Crystal	Space group	Theory	Remark	Calculated band gap by G0W0 [eV]	experiment
bismuth dioxide	#15	G₀W₀@r2SCAN	-	2.51	optical gap = 2.0 eV (at an unstated temperature)
Be2TeSe	P-4m2	G₀W₀@r2SCAN	-	3.25	-
InGaO₃ II	-	G₀W₀@r2SCAN	-	3.69	InGaO3 (β-Ga2O3 type, C2/m): band gap = 3.3 eV (approximate)
LaC₂BrO₆	#15	G₀W₀@r2SCAN	-	6.29	-
BaCa₂I₆	#162	G₀W₀@r2SCAN	-	6.29	-
SrAu₂O₄	#88	G₀W₀@r2SCAN	-	3.35	-
wurtz-kesterite Ag₂ZnSiS₄	-	G₀W₀@r2SCAN	-	3.13	band gap = 3.28 eV (monoclinic, direct)
lithium hexafluoroniobate	#148	G₀W₀@r2SCAN	-	9.82	-
scheelite-type sodium pertechnetate	-	G₀W₀@r2SCAN	-	5.31	-
Zn₂SnS₄	#121	G₀W₀@r2SCAN	-	3.18	-
CsHgScTe₃	#63	G₀W₀@r2SCAN	-	1.90	-
HgGa₂Se₂	#166	G₀W₀@r2SCAN	-	2.09	-
BiScO4	P2/c	G₀W₀@r2SCAN	-	2.72	-
CaSiO3	P21/c	G₀W₀@r2SCAN	-	8.16	-
chalcopyrite lithium aluminum telluride	-	G₀W₀@r2SCAN	-	3.72	-
monazite-type neodymium arsenate	-	G₀W₀@r2SCAN	4f levels left out	7.16	-
rubidium aluminate	#227	G₀W₀@r2SCAN	-	6.62	-
InGaAsP	#160	G₀W₀@r2SCAN	-	0.78	-
Ba4DyO(BO3)3	Cm	G₀W₀@r2SCAN	4f levels left out	6.37	-
barium gallate	#182	G₀W₀@r2SCAN	-	5.66	-
Na₃BiO₄	#13	G₀W₀@r2SCAN	-	3.31	band gap = 2.61 eV (monoclinic, powder)
K2AuBi	Cmcm	G₀W₀@r2SCAN	-	1.79	-
Al2Si2O7	C2/c	G₀W₀@r2SCAN	-	8.93	-
K₃AsSe₃	#198	G₀W₀@r2SCAN	-	3.96	-